Lattice constant a, by material and method

zircon-type YbAsO4: experiment: 6.972 Å (zircon); 6.971 Å (diffraction) | calculated: hybrid DFT (HSE06) 6.949 Å
Li2HfTeO6 (R3): experiment: 5.164 Å (powder XRD) | calculated: DFT (r2SCAN) 5.14 Å; hybrid DFT (HSE06) 5.15 Å
filled skutterudite LaFe4As12 (Im-3): experiment: 8.325 Å; 8.327 Å (skutterudite) | calculated: DFT (PBE) 8.36 Å
MgCo2O4 (Fd-3m): experiment: 8.13 Å (H1_1 (spinel type), diffraction); 8.107 Å (powder, experimental value quoted from an earlier compilation) | calculated: DFT (PBE) 8.163 Å; DFT (r2SCAN) 8.081 Å; PBE+U 8.155 Å; DFT (PBEsol) 8.068 Å
Er2Co7B3 (P6/mmm): experiment: 5.006 Å (298 K); 5.013 Å (298 K) | calculated: DFT (PBE) 4.99 Å
PbBi2S2Te2 (R-3m): experiment: 4.23 Å (21-layer polytype) | calculated: rVV10 4.317 Å
LiGaGe-type LiZnSb: experiment: 4.42 Å; 4.428 Å (powder XRD); 4.431 Å (GaGeLi type, diffractometer) | calculated: DFT (PBE) 4.462 Å; DFT (PBEsol) 4.396 Å; DFT (r2SCAN) 4.418 Å
Ti2Cu (I4/mmm): experiment: 2.944 Å (MoSi2 type); 2.943 Å; 2.946 Å (tetragonal) | calculated: DFT (r2SCAN) 2.926 Å
Na2OsO4 (P-62m): experiment: 9.613 Å (hexagonal, powder, 300 K, synchrotron XRD) | calculated: DFT (PBE) 9.696 Å
NdVGe3 (P63/mmc): experiment: 6.215 Å (polycrystal, powder X-ray diffraction) | calculated: DFT (PBE) 6.27 Å
T′-La2CuO4 (I4/mmm): experiment: 3.81 Å (tetragonal) | calculated: DFT (PBEsol) 3.962 Å; DFT (PBE) 4.019 Å; DFT (r2SCAN) 3.991 Å
SrCu3Mn4O12 (Im-3): experiment: 7.336 Å (CaCu3Mn4O12 type) | calculated: PBE+U 7.448 Å